1. NaMnAsO4 (space group I-4, tetragonal), up-up-down spin configuration: PBEsol mean nearest-neighbour (NN) spacing 1.849 angstrom
2. dialuminium titanium pentaoxide (space group Pnnm, orthorhombic), (010) plane strained biaxially by +2%: r2SCAN average in-plane stress (tensile positive) 5.518 GPa
3. C12H16Cl2AuN4O2 (space group P-1, triclinic): r²SCAN+D3(BJ) (remark: doubtful: a missing or small moment may come from starting with too little spin, or none) DOS within ~0.4 eV of EF 0.074 states/eV per atom
4. Mg2Cu3SbO6 (space group R-3c), -1.6% biaxial strain in the (10-10) plane: HSE06 computed direct band gap 2.630 eV
5. TaCr3S8 (space group R-3m, rhombohedral), magnetic configuration: parallel: HSE06 net magnetization 0.64 μB/atom
6. In6N4PAs (space group P3m1, trigonal), at 2 GPa: MACE-MPA-0 (machine-learned potential) V/N 19.0 Å³ per atom
7. palladium monogermanide (space group F-43m, cubic): mBEEF V/N 21.6 Å³ per atom [experiment: PdGe (Pnma): volume = 15.75 Å³/atom (diffraction)]
8. Sn3Sc6Te11Se (space group Cm, monoclinic): r²SCAN+rVV10 E_form -1.08 eV atom⁻¹
9. 1T-HfSe2 (space group P-3m1), -1.5% uniaxial strain along [0001]: HSE06+D3 cell length a 3.738 angstrom, c-axis length 6.237 angstrom, mass density 7.403 g/cc, mean nearest-neighbour (NN) spacing 2.659 angstrom, minimum distance from Se to its nearest neighbors 2.659 angstrom, distance from selenium to the furthest atom in its first coordination sphere 2.659 angstrom [experiment: unstrained HfSe2 (P-3m1): density = 7.46 g/cm³; unstrained HfSe2 (octahedral coordination, P-3m1): a = 3.748, c = 6.159 Å]
10. NpFe2Si2 (space group I4/mmm, tetragonal), (001) plane strained biaxially by +4.5%: LDA computed bandgap 0.00 eV
11. InCuSb (space group F-43m, cubic): PBEsol lowest zone-centre optic mode frequency (negative when imaginary) 110.0 1/cm
12. Ag3CuS2 (space group I4_1/a, tetragonal): HSE06 effective mass of electrons 0.40 mₑ
13. Al6N4PAs (space group P3m1): r2SCAN V/N 13.5 Å³ per atom
14. Ti3MoRu3Co (space group P4mm, tetragonal): HSE06 (remark: doubtful) V/N 14.1 Å³ per atom
15. MnRh (space group Pmma): MS-B86bl (remark: not the ground state; doubtful) DOS within ~0.2 eV of EF 0.883 states/eV per atom, average electron speed at the Fermi level 3.642 10⁵ m/s
16. oxalonitrile (space group Pbca, orthorhombic), (001) plane strained biaxially by -2%: HSEsol computed bandgap 6.28 eV
17. Li3NbS2Se2 (space group Cc, monoclinic), Cc ordering, 53% unlike pairs: MACE-MPA-0+D3(BJ) (machine-learned potential) (remark: doubtful: a label or description may not fit the structure that was computed) relative energy vs. Cmm2 ordering 1.246 meV atom⁻¹
18. Fe2PtNi5 (space group Cmmm, orthorhombic): r2SCAN DOS within ~0.2 eV of EF 0.607 states/eV per atom, spin polarisation in the vicinity of the Fermi level -54.03 %, largest atomic spin magnetic moment 3.215 μB
19. MgPtAu6 (space group I4/mmm, tetragonal): HSE06 (remark: doubtful: it includes the strain energy of another functional's geometry) E_form -0.25 eV atom⁻¹
20. TaNbCo4 (space group P6_3mc, hexagonal), spin-restricted: BEEF-vdW V/N 12.7 Å³ per atom
21. Zr6Ge2N (space group P-31m, trigonal), (11-20) plane strained biaxially by -2%: HSE06 computed bandgap 0.00 eV
22. chalcopyrite CdSiAs2 (space group I-42d), at 4 GPa: SCAN+rVV10 V/N 22.5 Å³ per atom
23. Ti3GaC (space group Pm-3m), +3% biaxial strain in the (001) plane: r²SCAN+SOC computed bandgap 0.00 eV
24. Cu5BiO5 (space group C2/m, monoclinic): LDA DOS within ~0.4 eV of EF 0.590 states/eV per atom